We ran DFT (PBEsol) on Cr₄AlSnC₂ (space group No. 187) ((0001) biaxial strain, ε = -1.2%) and found that its magnetic moment per atom is 0.1 μB per atom.
When AlGaO₃ (space group No. 155) is calculated with HSE06@PBE, the computed band gap Eg is 5.5 eV. As measured, AlGaO3 (alloy, R-3c) has a band gap of 6.45 eV (film, XPS energy-loss onset).
When Al₃BSb₂As₂ (space group No. 25) is calculated with DFT (PBEsol), the volume is 23 Å^3/atom.
When Hf₂Zr₂TiN₅ (space group No. 166) ((0001) biaxial strain, ε = +0.5%) is calculated with DFT (PBEsol), the a-axis length is 3.176 Å, the lattice constant c is 38.51 Å, the mass per unit volume is 9.737 g cm⁻³, the average nearest-neighbor distance ⟨dNN⟩ is 2.223 Å, the minimum first-shell coordination distance d_min of N is 2.186 Å and the longest center-to-vertex distance in the N coordination polyhedron is 2.297 Å.
When WTiSi₂ (space group No. 6) is calculated with DFT (PBEsol), the formation energy from the elements is -0.5 eV per atom.
We ran DFT-LDA on GeSi₂N₄ (space group No. 11) ((001) biaxial strain, ε = -2%) and found that its computed lowest direct bandgap is 3.688 eV.
We ran PBE+U on Na₄Ag₂Mn₃O₆ (space group No. 15) and found that its a-axis length is 12.88 Å, its lattice parameter b is 12.42 Å, its lattice constant c is 5.989 Å and its conventional-cell β is 111.2 °.
We ran DFT (PBEsol) on wurtzite AlP (space group P63mc) (+1% uniaxial strain along [11-20]) and found that its volume is 21 Å^3/atom.
We ran DFT-LDA on ordered Cd₀.₇₅Hg₀.₂₅Te (space group No. 215) ((001) biaxial strain, ε = +2%) and found that its volume is 34 Å^3/atom.
We ran DFT (PBE) on Ag and found that its electronic density of states near the Fermi level (within about 0.2 eV) is 0.275 states/eV per atom, its average Fermi velocity is 13.91 10⁵ m/s, its Hill shear modulus is 27.37 GPa, its E_VRH is 74.73 GPa, its elastic constant C11 is 111.9 GPa and its elastic constant C12 is 82.52 GPa. In experiments on it, the shear modulus is 30 GPa (fcc), the Young's modulus is 80 GPa (bulk), the C11 is 124 GPa (fcc, 298 K) and the C12 is 93.7 GPa (single crystal, 298 K).
When fluorite-type CoSi2 (space group Fm-3m) (+1% uniaxial strain along [111]) is calculated with DFT (PBE), the lowest q = 0 optical phonon frequency ν_opt (minus sign if imaginary) is 317.2 cm-1.
When LiCuCoF6 (space group Cmm2) is calculated with PBE+U, the a-axis length is 6.502 Å, the lattice parameter b is 6.505 Å and the lattice constant c is 9.457 Å.
We ran PBEsol+D3 on ordered In₀.₇₅Ga₀.₂₅S (space group No. 156) and found that its computed band gap Eg is 0.7 eV.
We ran DFT (PBEsol) on Co₂Pd (space group No. 164) ((0001) biaxial strain, ε = -2%) and found that its relative change in the (0001) interplanar spacing is 1.361 %.
When ordered Zr₀.₇₅Ti₀.₂₅S₂ (space group No. 38) (at 4.5 gigapascals) is calculated with DFT (PBE), the longest center-to-vertex distance in the Ti coordination polyhedron is 2.795 Å and the ΔV/V0 is -4.471 %.
When TiO2(B) (space group C2/m) is calculated with optB88-vdW, the CBM effective mass is 1.95 m0. Experiment gives TiO2 (anatase, I41/amd) an electron mass of 1 m_e (approximate).
When TiNbCN (space group No. 160) is calculated with DFT (PBEsol), the electronic density of states near the Fermi level (within about 0.2 eV) is 0.336 states/eV per atom and the average Fermi velocity is 6.435 10⁵ m/s.
When ZrTaN2 (space group P-6m2) is calculated with DFT (r2SCAN) (remark: doubtful: it includes the strain energy of another functional's geometry), the formation energy from the elements is -1.4 eV per atom.
When Mo (space group Im-3m) (at 5 GPa) is calculated with DFT (PBE), the volume is 15 Å^3/atom. As measured, Mo (Im-3m) at ambient pressure has a volume of 15.59 Å³/atom (diffraction).
When In₃BAs₄ (space group No. 6) is calculated with DFT (PBE), the volume is 25 Å^3/atom.
We ran SevenNet-l3i5 (machine-learned potential) on CoPt2NiAl4 (space group Pm) and found that its incompressibility is 169 GPa.
We ran PET-MAD-S 1.6 (machine-learned potential) on PbSiC₂ (space group No. 186) and found that its Hill shear modulus is 89.29 GPa, its E_VRH is 219.3 GPa, its elastic constant C11 is 270.4 GPa, its elastic constant C12 is 83.45 GPa, its elastic constant C13 is 55.01 GPa and its elastic constant C33 is 281.3 GPa.
When Sc₂Ru₂AsP (space group No. 174) is calculated with DFT-LDA, the computed band gap Eg is 0.0 eV.
When Sc2InAlN4 (space group R-3m) (+2.4% biaxial strain in the (0001) plane, other dimensions held) is calculated with DFT (PBEsol), the CBM effective mass is 0.54 m0.